First-principles data

Calculations on a (101)-oriented surface of Br1 F1 Pb1 [Pnma, #62] with DFT (r2SCAN) yield a surface energy σ of 0.23 J/m^2.
Calculations on a (100)-oriented surface of Ag1 Al2 Li1 S4 [I-4, #82] with r²SCAN+rVV10 yield a surface energy σ of 0.90 J/m^2.
With r²SCAN+rVV10, we obtain for Ca2 I2 O4 Si1 Sn1 [P-1, #2] a formation energy per atom of -2.49 eV per atom.
With DFT (r2SCAN), we obtain for Al4 Dy1 Ni1 [Cmcm, #63] a crystallographic density D_x of 5.38 g cm⁻³, an energy relative to competing phases of -5 meV atom⁻¹ and an electronic density of states at the Fermi level N(E_F) of 0.32 per eV per atom.
Calculations on Ag1 Ti3 [Pm-3m, #221] with r²SCAN+rVV10 yield a formation energy per atom of 0.10 eV per atom.
Calculations on C1 N1 Y3 [C2/m, #12] with DFT (r2SCAN) yield an average volume per atom of 19.3 A^3/atom.
Calculations on Al2 Ga1 Zn2 [I4/mmm, #139] with DFT-PBEsol yield an electron-phonon-coupling-weighted log-average phonon energy of 13.5 meV, a clean-limit London penetration depth of 23 nm, an intrinsic coherence length ξ_0 of 576 nm, a Fermi-surface variation of the superconducting energy gap Δ of 50 % and a λ × mean-squared phonon energy of 207 meV².
With r²SCAN+rVV10, we obtain for a (001)-oriented surface of S4 Tl1 Y1 [I4/mcm, #140] an E_vac − E_VBM of 3.80 eV.
Calculations on C1 Cs1 N3 [P-1, #2] with HSEsol yield a calculated direct band gap of 4.98 eV, a calculated E_gap with SO coupling of 4.98 eV, a crystallographic density D_x of 3.27 g cm⁻³ and an energy relative to competing phases of 38 meV atom⁻¹.
Calculations on Ba1 F4 O1 Ti1 [C2, #5] with r²SCANh yield an average volume per atom of 14.2 A^3/atom. As measured, Ba1 F4 O1 Ti1 (Pbcm) has a volume of 14.02 Å³/atom (diffraction).
Calculations on Ca1 Mg2 Rh1 [Pnma, #62] with DFT (r2SCAN) yield a median-to-maximum ratio of the plasma frequencies along the three principal axes of 0.82, a planar-surface α_s of 35 %, a visible light transmission (VLT) at 10 nm film thickness of 33 %, a quasi-static Q_LSPR (−ε_1/ε_2) at 633 nm of 0.49, an optical reflectivity at a wavelength of 633 nm of 59 % and a reflectivity difference ΔR between polarisations at λ = 633 nm of 10 points.
With r²SCAN+rVV10, we obtain for a (01-18)-oriented surface of As3 Ga1 [R3m, #160] (remark: perhaps lowered by a distortion) a surface energy σ of 0.41 J/m^2.